DFT results

Crystal, Symmetry, System, Method, Remark, Result, experiment
GaAl₄P₅, #44, under an applied pressure of 1 GPa, GFN1-xTB (tight binding), -, cell volume per atom 21.3 Å^3/atom, -
Ge₂BiSbTeSe₄, #8, (100)-plane biaxial strain: -2.4%, GGA-PBE, -, longest Ge bond length in the first coordination shell 2.923 Å; out-of-plane strain normal to (100) 1.897 %, -
TaC, F-43m, -, GGA-PBEsol, -, cell length a 4.790 Å; density 11.66 g/cm³; average nearest-neighbor distance 2.074 Å; shortest C–neighbor distance in the first coordination shell 2.074 Å; longest C bond length in the first coordination shell 2.074 Å, "TaC (fcc, Fm-3m): density = 14.48 g/cm³"
C₃Si, #115, (001)-plane biaxial strain: +1%, HSE, -, calculated electronic band gap 2.42 eV, -
cadmium(II) chloride, #115, -, PBE0@PBE, -, calculated E_g (direct) 5.014 eV, "CdCl2 (R-3m): band gap = 6.4 eV (single crystal, near-normal-incidence reflectance)"
WMoSe₄, -, isolated sheet, GGA-PBEsol, -, IP 5.25 eV, -
W₃Al, #223, -, r²SCAN, -, DOS within ~0.2 eV of E_F 0.389 states/eV per atom, -
Hg5S2Se3, I-4m2, -, Stillinger-Weber (force field), without LO-TO splitting, top zone-centre optical mode 338 cm⁻¹, -
BaSrHf2O6, P4/mmm, +2% biaxial strain in the (100) plane, GGA-PBEsol, -, c 8.414 Å; density 7.774 g/cm³; average nearest-neighbor distance 2.239 Å; shortest Hf–neighbor distance in the first coordination shell 2.045 Å; longest Hf bond length in the first coordination shell 2.135 Å; out-of-plane strain normal to (100) -0.841 %, -
Hf₅NbC₄, #164, -, MACE-MPA-0 (machine-learned potential), -, wavenumber of the lowest-lying optical phonon at the Brillouin zone centre (negative if imaginary) -31.08 cm⁻¹, -
Cd₃Ga₂O₆, #160, -, GGA-PBEsol, -, cell length a 3.322 Å; c 45.39 Å; density 6.578 g/cm³; average nearest-neighbor distance 2.063 Å, -
Ti₂Fe₄SnC, #123, -, DFT-LDA, -, wavenumber of the lowest-lying optical phonon at the Brillouin zone centre (negative if imaginary) -290.9 cm⁻¹, -
wurtzite magnesium telluride, #186, (0001)-plane biaxial strain: +1.5%, rSCAN, -, CBM effective mass 0.19 m0, -
SnGeSi2O8, Cmmm, at 15 GPa, rigid-ion Morse (force field), -, cell volume per atom 9.0 Å^3/atom, -
GeSi₄, #160, (101̄0)-plane biaxial strain: -1%, GFN1-xTB (tight binding), -, calculated E_g (direct) 1.040 eV, -
AlGaP₂, #156, -, PET-MAD-S 1.6 (machine-learned potential), -, cell volume per atom 20.4 Å^3/atom, -